Formula  Symmetry  System  lab value  Method  Volume [Å³ per atom]
Ga1 Na1 P2 S3 Se3  P1, triclinic  -  -  r²SCAN+D3(BJ)  22.7
CrTiAs2  P-3m1  -  -  DFT-PBEsol  16.2
Mg6ZnGa  I4/mmm  -  -  OFR2  19.8
Cu1 La1 S3 Sn1  P21/m, monoclinic  -  -  SG4  22.4
Ca4 Mg1 Te5  Immm, orthorhombic  -  -  DFT (LDA)  29.5
Br2 Cs1 F4 Ge1 Rb1  I-4m2, tetragonal  -  -  DFT (LDA)  24.2
Ni1 V5  Cmmm, orthorhombic  at a pressure of 4.5 GPa  -  PET-OMat-S (machine-learned potential)  12.7
ordered ZnS0.5Se0.25Te0.25  P4mm, tetragonal  -  -  SCAN  19.8
InGaSb  P63/mmc  -  -  SevenNet-l3i5 (machine-learned potential)  26.0
LaScIn2O6  R-3  +1.6% uniaxial strain along [11-20]  -  SevenNet-l3i5+D3(BJ) (machine-learned potential)  15.3
PbB2HfS6  R-3  -  -  DFT-PBEsol  21.4
Rh3 Sb1  Pm-3m, cubic  +1.2% equibiaxial strain in (001)  -  PET-OMat-S (machine-learned potential)  15.7
dhcp palladium  -  -  Pd (Fm-3m): volume = 14.75 Å³/atom (diffraction)  r²SCAN+rVV10  14.7
ordered Hg0.5Mg0.5Se  Pmc21, orthorhombic  -  -  DFT-HSE06  27.9
SrAuGe  P-6m2  -  -  DFT-r2SCAN  24.9
N1 O2 Sr1 V1  Ima2, orthorhombic  -  -  DFT-r2SCAN  11.8
Sn2Pb3Se2Te3  R3m  -  -  DFT (LDA)  29.4
ordered Hg0.25Mg0.75S  R3m, rhombohedral  -  -  DFT-r2SCAN  23.5
Ca1 Se1 Te3 Zn3  R3m, rhombohedral  at a pressure of 2 GPa  -  SevenNet-l3i5 (machine-learned potential)  29.7
zircon-type bismuth vanadate  -  +1.6% equibiaxial strain in (001)  unstrained BiVO4 (I41/amd): volume = 14.63 Å³/atom (diffraction)  DFT-r2SCAN  14.6
Ca1 Cd1 Cl1 I1 O2 Pb1  Cm, monoclinic  -  -  DFT-r2SCAN  23.3
Cd6 Mg1 Se3 Te4  R3m, rhombohedral  -  -  DFT-PBEsol  31.3
Co2 Fe2 Mn1 Sc1  Imm2, orthorhombic  -  -  DFT-PBEsol  12.6
CdAs2  I4122  -0.8% uniaxial strain along [110]  -  DFT-r2SCAN  25.3
O1 Se2 V1 Y1  C2/m, monoclinic  at a pressure of 5 GPa  -  HISS  17.1
MgCd2S2Se  Imm2  at 2 GPa  -  DFT-r2SCAN  24.8
Cu2 Hf1  P6/mmm, hexagonal  +2.25% equibiaxial strain in (0001)  -  SG4  14.8
Al1 O2 S1 Y1  P4mm, tetragonal  -  -  DFT-PBEsol  14.4
manganese aluminum  Pm-3m, cubic  +0.8% equibiaxial strain in (110)  -  DFT-PBEsol  12.5
LaPdSn2Si  I4mm  -  -  DFT (LDA)  21.8
S1 Ti2  P-3m1, trigonal  -  S1 Ti2 (Pnnm): volume = 14.72 Å³/atom (diffraction)  DFT (LDA)  15.2
Bi2 Na2 O2 S1 Se1  P4mm, tetragonal  -  -  DFT-PBEsol  18.8